Simulation summary

- Pt2 Se4 Ta1 Te2 (space group C2/m, no. 12): DFT-HSE06 (remark: doubtful: it includes the strain energy of another functional's geometry) formation energy -0.39 eV per atom
- Co2 Fe3 Pt1 (space group Cmmm, no. 65): MACE-MPA-0 (machine-learned potential) (remark: doubtful: it relaxed to a cell whose proportions differ from the given one's by over 8%) formation energy -0.06 eV per atom
- Zr2SnN (space group R-3m): DFT-PBEsol formation energy -1.23 eV per atom
- Nb1 S3 Te1 W1 (space group P3m1, no. 156): DFT (LDA) (remark: doubtful: it includes the strain energy of another functional's geometry) formation energy -0.89 eV per atom
- SnGe3O8 (space group Cmmm): DFT-r2SCAN formation energy -1.84 eV per atom
- Ag5 Pt1 (space group P-6m2, no. 187): rVV10 formation energy -0.01 eV per atom
- lautite (CuAsS) (space group Pnma): DFT-PBEsol formation energy -0.19 eV per atom; vs observed: formation enthalpy = -64.3 kJ/mol (at 298 K, by electromotive force measurements)
- ordered GaAs0.2Sb0.8 (space group Cm, no. 8): DFT-HSE06 formation energy -0.28 eV per atom
- Ag3 In2 Ni1 (space group P-3m1, no. 164): PET-OMat-S (machine-learned potential) formation energy 0.01 eV per atom
- ScZrNi2 (space group Amm2): DFT-PBEsol formation energy -0.48 eV per atom
- ordered Al0.5Ga0.5Pt (space group I4/mmm, no. 139): PET-OMat-S (machine-learned potential) formation energy -0.70 eV per atom
- Ag1 Cu1 Pt1 (space group P4/nmm, no. 129): r²SCAN-L formation energy -0.07 eV per atom
- ordered Hf1.5Zr0.5BS (space group P3m1, no. 156): DFT-r2SCAN formation energy -1.36 eV per atom
- barium yttrium oxide (space group Fd-3m, no. 227): DFT-PBEsol formation energy -3.36 eV per atom
- VTaO4 (space group I41md): DFT-r2SCAN formation energy -2.94 eV per atom
- Ni4 Rh1 Ta1 (space group F-43m, no. 216): BLYP formation energy -0.27 eV per atom
- ordered NaIn0.5Al0.5S2 (space group I-4, no. 82): r²SCAN+SOC formation energy -1.26 eV per atom
- Hf1 Li2 Na2 O4 (space group C2/m, no. 12): r²SCAN+D3(BJ)-ATM (remark: doubtful: it includes the strain energy of another functional's geometry) formation energy -2.57 eV per atom
- In4 N1 P3 (space group Cm, no. 8): DFT-PBEsol formation energy -0.07 eV per atom
- SrIrSi (space group P4/nmm): DFT (LDA) (remark: doubtful: it relaxed to a cell whose proportions differ from the given one's by over 8%) formation energy -0.78 eV per atom
- hexagonal molybdenum phosphide: OFR2 (remark: doubtful: it includes the strain energy of another functional's geometry) formation energy -0.67 eV per atom
- ordered Zn0.5Cd0.5Al1.5Ga0.5O4 (space group P-1, no. 2): r²SCAN+D3(BJ) formation energy -2.46 eV per atom
- N2 Sc1 Y1 (space group Pmmn, no. 59): SCAN (remark: doubtful: it includes the strain energy of another functional's geometry) formation energy -2.08 eV per atom
- sodium hydrosulfide (space group C2, no. 5): DFT-PBEsol formation energy -0.70 eV per atom; vs observed: NaHS (R-3m): formation enthalpy = -237.23 kJ/mol (298 K)
- C4 Hf2 Mo1 Si1 (space group P3m1, no. 156): r²SCAN-L formation energy -0.07 eV per atom
- Hf2ZrS4Se2 (space group P3m1): r²SCAN+D3(BJ) formation energy -1.78 eV per atom
- ordered Sn0.375Ge0.625 (space group Pmm2, no. 25): SCAN (remark: doubtful: it includes the strain energy of another functional's geometry) formation energy 0.07 eV per atom
- ordered Mg0.5Cd0.25Zn0.25Se0.5S0.5 (space group C2, no. 5): r²SCAN+D3(BJ) formation energy -1.21 eV per atom
- Pb3 S2 Se1 (space group I4/mmm, no. 139): SCAN+rVV10 formation energy -0.60 eV per atom
- Co1 Ni1 Si2 Zr1 (space group I-4m2, no. 119): DFT-HSE06 formation energy -0.85 eV per atom
- Hf3 In1 Mn2 (space group Cmmm, no. 65): DFT-r2SCAN (remark: doubtful: a missing or small moment may come from starting with too little spin, or none) formation energy 0.00 eV per atom
- Ge3 Se2 Sn3 Te4 (space group Cm, no. 8): DFT-PBEsol formation energy -0.23 eV per atom